DFT results

SnGe3Se8 in P-4, No. 81; DFT-PBEsol; computed E_g: 1.33 eV
rutile SnO2 in P42/mnm, +0.8% biaxial strain in the (001) plane; DFT-PBEsol; E_strain: 1.178 meV/atom; average in-plane normal stress (+ tensile, − compressive): 2.243 GPa
PbFe2TiO6 in R3, No. 146; DFT-PBEsol; density: 6.867 g cm⁻³; average nearest-neighbour interatomic distance: 1.982 Å; lattice parameter a: 5.256 Å; c: 14.03 Å; ⟨d_NN⟩ (Ti site, 6-fold coordination): 1.987 Å
CrWN2 in P-3m1, No. 164; SCAN (remark: doubtful); average volume per atom: 9.1 Å^3/atom
Tl3SbS3 in R3m, No. 160, +1.5% [11-20] uniaxial strain; HSE06@PBE; computed E_g: 1.75 eV; vs observed: unstrained Tl3SbS3 (R3m): band gap 1.78 eV (optical spectroscopy)
MnCoSb in F-43m, No. 216; DFT-PBE; largest single-site spin moment (m_max): 3.460 μB
Re2RuPtSi2 in Pmn21; vdW-DF-C09; D(E) averaged from about 0.4 eV below to about 0.4 eV above E_F: 0.551 states/eV per atom
Na5GdO4 in Pmmn, No. 59; PBE+U; largest single-site spin moment (m_max): 6.860 μB